First-principles data

Within HSE06 hybrid DFT, sodium chlorate (P2₁3) is found to have a computed energy band gap of 7.66 eV. Within OFR2, C15 LuRh₂ is found to have a volume of 16.8 Å³/atom. Measurements on it find a volume of 16.99 Å³/atom (diffraction). Within revPBE+D3, B2 TmZn is found to have an elastic stiffness coefficient c33 of 102 GPa, an elastic stiffness coefficient c44 of 55.9 GPa and an elastic stiffness coefficient c66 of 55.9 GPa. Experimentally, TmZn (Pm-3m) has a C44 of 52.2 GPa (300 K). zinc-blende ZnS (F-43m) was studied in OFR2, where its volume equals 19.2 Å³/atom. Measurements on ZnS (F-43m) find a volume of 19.78 Å³/atom (diffraction). wurtzite-derived Zn₂PN₃ (geometry optimized with r2SCAN) was studied in evGW0, where its computed minimum direct energy gap equals 5.50 eV. D022 titanium trialuminide was studied in revPBE, where its volume equals 16.2 Å³/atom. Within HSE06+D3, pyrochlore La2Hf2O7 (Fd-3m) is found to have a volume of 13.9 Å³/atom. α-Na2B4O7 (P-1) was studied in SCAN, where its lattice constant a equals 6.486 Å, its cell length b equals 8.576 Å, its lattice constant c equals 10.402 Å, its unit-cell parameter α equals 93.13 degrees, its lattice angle β equals 94.82 degrees and its unit cell angle ∠(a, b) equals 90.59 degrees. Within HSEsol, MgCr2O4 (Fd-3m) is found to have a volume of 10.1 Å³/atom. Measurements on it find a volume of 10.33 Å³/atom (diffraction). Within vdW-DF-cx, Nd₁₀OSe₁₄ (I4₁/acd) is found to have a lattice constant a of 15.568 Å and a lattice constant c of 20.549 Å. In the lab, it shows a = 15.598, c = 20.629 Å (293 K, diffraction). cubic zirconium(IV) oxide was studied in vdW-DF-cx, where its zone-center TO phonon frequency equals 254 cm⁻¹. As measured, it has a zone-centre TO phonon of 354 cm⁻¹ (fluorite). yellow-phase caesium tin iodide was studied in r²SCAN+D3, where its enthalpy of formation equals -1.07 eV/atom. Within PBE+D3, caesium bismuth bromide perovskite is found to have a lattice constant a of 7.972 Å and a lattice constant c of 9.884 Å. When it is measured, a = 7.956, c = 9.841 Å (powder XRD). 2-manganese tetraphosphide was studied in B3LYP, where its spin moment per Mn atom equals 0.00 μB. Within HSEsol, MgAl2O4 spinel (Fd-3m) (remark: the highest polar mode's) is found to have a zone-center TO phonon frequency of 689 cm⁻¹. rock-salt SrO (Fm-3m) was studied in BLYP, where its highest zone-center phonon frequency with LO-TO splitting equals 441 cm⁻¹ and its ω_LO(Γ) equals 441 cm⁻¹. Experiment gives it a zone-centre LO phonon of 487 cm⁻¹ (approximate, from high-frequency cut-off, second-order Raman). delta-molybdenum mononitride (P6₃mc) was studied in r²SCAN+D4, where its bulk elastic modulus equals 366 GPa. Measurements on MoN (P63mc) find a bulk modulus of 345 GPa (powder, synchrotron X-ray diffraction in a diamond anvil cell). sodium metaborate (R-3c) was studied in HSE06 hybrid DFT, where its volume equals 11.0 Å³/atom. Measurements on it find a volume of 11.08 Å³/atom (diffraction). zero-dimensional perovskite Cs4PbBr6 (R-3c) (on the r2SCAN+rVV10 structure) was studied in DD-RSH-CAM with spin-orbit coupling, where its computed minimum direct energy gap equals 5.45 eV. In the lab, it shows an optical gap of 3.6 eV (powder, 295 K, diffuse reflectance). Within r²SCAN+rVV10, hübnerite (manganese tungsten oxide) (remark: with HSE06's ε∞) is found to have a highest zone-center phonon frequency with LO-TO splitting of 880 cm⁻¹. Within r²SCAN+rVV10, orthorhombic germanium(II) sulfide is found to have an optical permittivity ε_opt of 10.7. Measurements on it find an electronic permittivity of 14.8 (along c). Within r²SCAN with independent particles and G0W0's gap, celestine (SrSO4) (Pnma) (on the r2SCAN structure) is found to have an optical permittivity ε_opt of 2.57. CaB3O3(OH)5·4H2O (P21/c) was studied in r²SCAN+D4, where its computed energy band gap equals 5.70 eV. Within RPA, Fe2VSn (Fm-3m) (on the r2SCAN structure) (remark: from white Sn) is found to have an enthalpy of formation of -0.05 eV/atom. Within r2SCAN meta-GGA, chalcopyrite copper thiogallate (remark: of the electrons alone, at long wavelengths) is found to have a n of 2.71 and a double refraction of 0.00460. In the lab, it shows a refractive index of 2.67 (chalcopyrite) and a size of the birefringence of 0.0057 (ne < no). calcium pyrotantalate (C2) was studied in DFT (PBE), where its lattice constant a equals 12.826 Å, its cell length b equals 7.449 Å, its lattice constant c equals 42.894 Å and its lattice angle β equals 95.68 degrees. Within revPBE, InBr3 (C2/m) (remark: it relaxed far from the starting structure) is found to have an enthalpy of formation of -0.84 eV/atom. In the lab, it shows a formation enthalpy of -1.111 eV/atom (298 K). Within r²SCAN+rVV10, Fe₂MnGa (Fm-3m) is found to have a volume of 12.6 Å³/atom. Within revPBE+D3, CsGdCdSe3 (Cmcm) is found to have an enthalpy of formation of -1.35 eV/atom. chalcopyrite silver selenogallate was studied in r²SCAN0, where its enthalpy of formation equals -0.65 eV/atom. In the lab, it shows a formation enthalpy of -239.4 kJ/mol (298 K, EMF). orthorhombic heptachromium tricarbide was studied in HSE06+D3, where its volume equals 10.5 Å³/atom. Measurements on it find a volume of 9.63 Å³/atom (diffraction). Ce₆Si₄S₁₇ (P-1) was studied in BLYP, where its volume equals 25.8 Å³/atom. Measurements on Ce6Si4S17 (P-1) find a volume of 23.41 Å³/atom (diffraction).